Calculated properties

DFT (r2SCAN) run on MgAg6 (space group R-3m) finished: atomic volume = 17 Å³/atom
r2SCAN+rVV10 run on Ag2CdSBr2 (space group Cmc21) finished: atomic volume = 25 Å³/atom
r2SCAN+U+rVV10 run on MnGeO2 (space group P2_1, No. 4) finished: atomic volume = 13 Å³/atom
DFT (r2SCAN) run on BaMg6Ga2 (space group P4/mmm, No. 123) finished: atomic volume = 24 Å³/atom
DFT (r2SCAN) run on Si (space group Ia-3, No. 206) finished: atomic volume = 18 Å³/atom [experimental value: volume = 18.26 Å³/atom (diffraction)]
DFT (r2SCAN) run on Mg16InAl12 (space group I-43m) finished: atomic volume = 20 Å³/atom
r2SCAN+U run on TaWO4 (space group Cmmm, No. 65) finished: atomic volume = 12 Å³/atom
r2SCAN+rVV10 run on Ag3Br2Cl4 (space group C2/m, No. 12) finished: atomic volume = 25 Å³/atom
DFT (r2SCAN) run on Hf2TiAl3 (space group P6_3/mmc, No. 194) finished: atomic volume = 18 Å³/atom
DFT (r2SCAN) run on MgNi7 (space group Fm-3m, No. 225) finished: atomic volume = 11 Å³/atom
r2SCAN+rVV10 run on MnTeS (space group P2/m, No. 10) finished: atomic volume = 22 Å³/atom
DFT (r2SCAN) run on ZrMnPt6 (space group P4/mmm, No. 123) finished: atomic volume = 16 Å³/atom
DFT (r2SCAN) run on Sr2Au4Ge3Bi (space group P-4m2, No. 115) finished: atomic volume = 23 Å³/atom
DFT (r2SCAN) run on V2RuPt (space group C2/m, No. 12) finished: atomic volume = 14 Å³/atom
DFT (r2SCAN) run on HfZr2Fe2Pd2As4 (space group Pm, No. 6) finished: atomic volume = 18 Å³/atom
DFT (r2SCAN) run on W2Ru5ZnB2 (space group P4/mbm, No. 127) finished: atomic volume = 12 Å³/atom
r2SCAN+U+rVV10 run on ordered MnI1.5Br0.5 (space group P3m1, No. 156) finished: atomic volume = 32 Å³/atom
DFT (r2SCAN) run on LaMgSn (space group I4/mmm, No. 139) finished: atomic volume = 29 Å³/atom
DFT (r2SCAN) run on BaScV2O8 (space group P-3m1, No. 164) finished: atomic volume = 17 Å³/atom
DFT (r2SCAN) run on HfCo4Ga (space group F-43m) finished: atomic volume = 13 Å³/atom
DFT (r2SCAN) run on Sm2TbYN4 (space group P2/m, No. 10) finished: atomic volume = 15 Å³/atom
DFT (r2SCAN) run on MnFe14Co (space group Cmmm, No. 65) finished: atomic volume = 12 Å³/atom
r2SCAN+U+rVV10 run on PbMnO3 (space group P2/c) finished: atomic volume = 14 Å³/atom
DFT (r2SCAN) run on Ni2PdS4 (space group Fd-3m, No. 227) finished: atomic volume = 16 Å³/atom